GGA-PBE gives Al substituting for Cd (site 2 of 2) in Cd2MgZnTe4 [I-4] (1 in 8) a unit cell dimension a of 6.522 Å, a c-axis length of 12.80 Å, an average bond length at the dopant site (4 nearest neighbors) of 2.735 Å and a volume change per atom of -0.228 %.
DFT-LDA gives a $\mathrm{As_{i}}^{×}$ center in In$_{3}$P$_{2}$As [Pmm2] (24-atom cell) (remark: doubtful: the moment doesn't fit the electron count, so bands are partly filled on this k-mesh) a theoretical energy gap between occupied and unoccupied states of 0.000 eV.
PET-OMAD-S (machine-learned potential) gives Sn$_{2}$GeSi [R3m] a mean atomic volume of 27.7 Å³ per atom.
GGA-PBEsol predicts that fcc Co has a density of electronic states g(E) within roughly 0.2 eV on either side of the Fermi level of 1.127 states/eV per atom, an average Fermi velocity of 3.813 10⁵ m/s, a spin polarisation near the Fermi level of -73.45 % and a largest on-site spin moment of 1.700 μ_B. In experiments on Co (cubic close-packed (fcc), nanocrystalline, Fm-3m), the ordered moment is 1.8 μB (film, 21.6 nm, for Co, 300 K, SQUID magnetometry).
MACE-MPA-0 (machine-learned potential) predicts that Pd$_{4}$Te$_{7}$Se [R3] has a bulk modulus of 57 GPa.
GGA-PBEsol predicts that a $\mathrm{Sr_{Ba}}$ center in Ba$_{2}$LaCu$_{3}$O$_{6}$ (barium lanthanum copper oxide) [P4/mmm] (1 in 4) (remark: doubtful) has a density of electronic states g(E) within roughly 0.4 eV on either side of the Fermi level of 0.250 states/eV per atom.
PBEsol+D3 gives the (10-10) surface of 2H-SiC [P63mc] (5.3 Å film, hydrogen-capped) a conduction band minimum below the vacuum level of 1.77 eV.
GGA-PBE gives AlTi$_{4}$N$_{3}$ MAX phase a unit cell dimension a of 2.995 Å and a c-axis length of 23.45 Å. In the lab, it shows a = 2.988, c = 23.372 Å (413 MAX phase).
GGA-PBEsol predicts that the vacancy-ordered double perovskite SnRb$_{2}$Br$_{6}$ (111) surface (18.4 Å film) has a VBM depth below vacuum of 6.30 eV.
DFT-LDA predicts that InAuSn$_{8}$ intermetallic [C222] has a density of electronic states g(E) within roughly 0.4 eV on either side of the Fermi level of 0.395 states/eV per atom.
GGA-PBEsol predicts that a neutral S-on-Na antisite (site 2 of 2) in beta-NaS [P63/mmc] (32-atom cell, Na-rich) has a formation energy E$_{f}$ of 4.46 eV.
GGA-PBE gives a $\mathrm{In_{Zn}}^{×}$ center in In$_{2}$ZnGeO$_{6}$ [R$\bar{3}$] (40-atom cell) an average outward displacement of the defect's nearest neighbors of 0.028 Å and a maximum host-atom displacement of 0.091 Å.
GGA-PBEsol predicts that a $\mathrm{O_{i}}^{×}$ center in Cu$_{2}$InGaO$_{4}$ (copper indium gallium oxide) [P$\bar{3}$m1] (32-atom cell) has a maximum host-atom displacement of 0.273 Å.
MS2 predicts that TaNb$_{5}$N$_{6}$ (tantalum niobium nitride) [P$\bar{6}$m2] has a density of electronic states g(E) within roughly 0.4 eV on either side of the Fermi level of 0.120 states/eV per atom.
DFT-LDA gives Cu substituting for Co (site 3 of 3) in Co3Pd [Pmm2] (4.17% Cu) a unit cell dimension a of 2.544 Å, a cell parameter along the b axis of 4.036 Å, a c-axis length of 4.386 Å, an average bond length at the dopant site (12 nearest neighbors) of 2.533 Å and a volume change per atom of 0.285 %.
optB88-vdW gives V$_{2}$AsP [Amm2] a density of electronic states g(E) within roughly 0.4 eV on either side of the Fermi level of 0.822 states/eV per atom and a mixing energy relative to VP and VAs in the P63/mmc structure of 8.920 meV per atom.
GGA-PBEsol gives a neutral Cl vacancy (site 3 of 4) in Cs2SbCl6 [I41/amd] (36-atom cell) an average outward displacement of the defect's nearest neighbors of -0.189 Å and a maximum host-atom displacement of 0.315 Å.
GGA-PBEsol gives Ag$_{5}$CuSn$_{2}$ intermetallic [Pmm2] a unit cell dimension a of 4.688 Å, a cell parameter along the b axis of 5.808 Å and a c-axis length of 5.141 Å.
GGA-PBEsol predicts that a (010)-oriented surface of CaSn intermetallic [Cmcm] (17.2 Å film) has a vacuum work function of 2.60 eV.
r²SCAN gives a neutral vanadium-on-W antisite in W$_{2}$TiVO$_{8}$ (tungsten titanium vanadium oxide) [Immm] (36-atom cell) (remark: not the ground state) a density of electronic states g(E) within roughly 0.4 eV on either side of the Fermi level of 0.272 states/eV per atom, a spin polarisation near the Fermi level of 63.93 %, a total spin magnetic moment of the cell of 9.969 μ_B and a largest on-site spin moment of 1.630 μ_B.
r²SCAN gives the (001) surface of monoclinic InGaO3 [C2/m] (5.9 Å film) a VBM depth below vacuum of 6.87 eV.
GGA-PBEsol gives the (110) surface of Si [C2/m] (10.2 Å film, hydrogen-capped) a film thickness t between the outermost non-hydrogen atom centers of 9.554 Å and a shortest distance between non-H atoms of 2.318 Å.
SevenNet-0+D3(BJ) (machine-learned potential) predicts that Ga4SeS3 [Cm] (remark: without LO-TO splitting) has a top zone-centre optical mode of 324 cm⁻¹.
BLYP gives a neutral Sc vacancy in Sc4InN5 [I4/m] (30-atom cell, from the pure elements) (remark: doubtful: it includes the strain energy of another functional's geometry) a formation energy E$_{f}$ of 8.62 eV.
r²SCAN predicts that a (110)-oriented surface of Hf$_{2}$TiC$_{3}$ (hafnium titanium carbide) [I4/mmm] (6.8 Å film) has a mean nearest-neighbour distance of 2.196 Å, a height difference between the highest and lowest nuclei in the film of 4.570 Å and a minimum atomic pair distance r$_{min}$ of 2.089 Å.
DFT-LDA predicts that the (11-20) surface of Ti2CN [R-3m] (6.0 Å film) has a specific surface energy of 3.71 J/m^2.
GGA-PBE gives the δ′-NbN (10$\bar{1}$0) surface [P6$_{3}$/mmc] (5.1 Å film) a vacuum work function of 3.40 eV. Measurements on NbN (phase not stated) find a work function of 3.92 eV.
GGA-PBEsol predicts that CrB-type CaSi [Cmcm] has a formation energy per atom of -0.58 eV atom⁻¹. Experimentally, CaSi (Cmcm) has a formation enthalpy of -99.2 kJ/mol (give or take 0.023, at 298 K, from vapour pressures by Knudsen effusion).
PBE+D3(BJ) gives an ultrathin sheet of 4H-SnS$_{2}$ (4 layers) an energy of cleavage of 0.33 J/m^2.
DFT-LDA gives a $\mathrm{Si_{Al}}$ center in 2H delafossite AlAgO$_{2}$ (1 in 8) (remark: doubtful: it includes the strain energy of another functional's geometry) a substitution energy E$_{sub}$ of 1.85 eV.
GGA-PBEsol predicts that SnGe3S5Se3 [Cm] has a mean atomic volume of 21.3 Å³ per atom.
GGA-PBE gives TiMo$_{5}$ intermetallic [P2/m] a mean atomic volume of 15.8 Å³ per atom.